First-principles data

NaTaO2 [P21/m] / r²SCAN / E_form -2.28 eV per atom
perovskite LaYO3 / r²SCAN / E_form -3.76 eV per atom
OsBeSi [I4mm] / r²SCAN / E_form -0.51 eV per atom
GeIr3Te2 [P-3m1, trigonal] / r2SCAN+D4 / E_form 0.16 eV per atom
AgSn2Sb3 [Cc, monoclinic] / r2SCAN+rVV10 / E_form 0.06 eV per atom
MgRhB4 [Cmmm, orthorhombic] / DFT-LDA / E_form -0.23 eV per atom
NaHoF4 [C2/c, monoclinic] / r2SCAN0 / E_form -4.12 eV per atom [lab value: NaHoF4 (alloy, P-6): formation enthalpy -2308 kJ/mol, or -3.987 eV/atom (298 K, oxide melt solution calorimetry)]
CdGa2GeAs4 [I-42m, tetragonal] / r²SCAN / E_form -0.29 eV per atom
Ba3LaTi4O12 [Im-3m, cubic] / r2SCAN+U / E_form -3.46 eV per atom
full-Heusler Ru2TiGe / r2SCAN+rVV10 / E_form -0.78 eV per atom
SrAl4 [I4/mmm, tetragonal] / r²SCAN / E_form -0.26 eV per atom
KAu8Ga14 [I4/mmm, tetragonal] / r2SCAN+rVV10 / E_form -0.22 eV per atom
Co3B4 [P-4m2, tetragonal] / r²SCAN / E_form -0.11 eV per atom
V6SiAs [Pm-3, cubic] / r2SCAN+rVV10 / E_form -0.55 eV per atom
Th2ScH6 [Immm] / r²SCAN / E_form -0.60 eV per atom
Rb4LiSn8TeI3Br8Cl8 [P1, triclinic] / HSEsol / E_form -1.13 eV per atom
Y2Sc2Te2Se3S2 [P-1, triclinic] / r²SCAN / E_form -1.81 eV per atom
Co2Ti10N5I3 [P-4m2, tetragonal] / GGA-PBEsol / E_form -1.15 eV per atom
Y2Rh2Sn [P4/mbm, tetragonal] / r²SCAN / E_form -0.84 eV per atom
ordered YSe0.2S0.8 [I4/m, tetragonal] / r²SCAN / E_form -2.21 eV per atom
LiSiS [P-3m1, trigonal] / r²SCAN / E_form -0.91 eV per atom
CaMg2N2 [P-3m1, trigonal] / r²SCAN / E_form -0.99 eV per atom
BeSiSe3 [Cc, monoclinic] / r2SCAN+rVV10 / E_form -0.60 eV per atom
Cs2BeSnTe4 [C2/c, monoclinic] / r²SCAN / E_form -0.78 eV per atom